DFT results

| Formula | Space group | Case | Method | Remark | Result | expt. |
|---|---|---|---|---|---|---|
| Al2B3P4As | R3m | -1% biaxial strain in the (0001) plane | DFT (r2SCAN) | - | volume 15.2 Å³ per atom | - |
| BeMn3Te4 | P-4m2 | on the lattice of BeZn3Te4 | PBEsol+DMFT | - | largest lasting moment of a d shell in the paramagnet 4.753 μB; largest instantaneous moment of a d shell 4.779 μB | - |
| Na3S4Ta | I-42m, No. 121 | - | DFT-PBEsol | - | mean electron effective mass 1.03 electron masses | - |
| MoTe8Ti2Zr | P2/m, No. 10 | - | rVV10 | - | formation energy -0.51 eV per atom | - |
| AgAlBaF6 | P312, No. 149 | - | DFT-PBEsol | - | mean electron effective mass 0.59 electron masses | - |
| Ti3Ta2NbGe4 | Amm2 | -2% biaxial strain in the (001) plane | DFT (r2SCAN) | - | volume 15.8 Å³ per atom | - |
| Se8SnTa2Ti | P2/m, No. 10 | - | rev-vdW-DF2 | - | density of states within about 0.4 eV of the Fermi level 0.407 states/eV per atom | - |
| Cu3S5SeY3 | P31m, No. 157 | - | DFT (r2SCAN) | - | formation energy -1.60 eV per atom | - |
| MoPd8 | I4/mmm, No. 139 | - | DFT (r2SCAN) | doubtful: the average over energy may be far from the value at the Fermi level itself, and can even change the other way | density of states within about 0.2 eV of the Fermi level 0.802 states/eV per atom | - |
| Cl8OPSb | Pnma, No. 62 | - | rVV10 | - | volume 25.9 Å³ per atom | volume = 26.86 Å³/atom (diffraction) |
| CoPd4In5 | P4/mmm | - | DFT (r2SCAN) | doubtful: it includes the strain energy of another functional's geometry | formation energy -0.41 eV per atom | - |
| PtSi2 | Pnnm | - | rev-vdW-DF2 | - | bulk modulus 150 GPa | - |